KAlTe2 in I4/mcm, No. 140, biaxial ε∥ = -1%, (001) plane by PBE0 → calculated band-gap energy 2.99 eV
Hf6BiSb in P-6m2, No. 187 by DFT (LDA) → calculated band-gap energy 0.00 eV
lead(II) chloride in Cmce, No. 64, lattice fixed to that of PbBr2 by GW (G0W0@PBE) → calculated band-gap energy 4.72 eV [observed: PbCl2 (Pnma): band gap 4.86 eV (probably a direct gap, at an unstated temperature, from optical spectra, on microcrystals embedded in NaCl)]
SnSiO4 in Pmmm, No. 47, at a pressure of 20 GPa by GLLB-SC → calculated band-gap energy 5.19 eV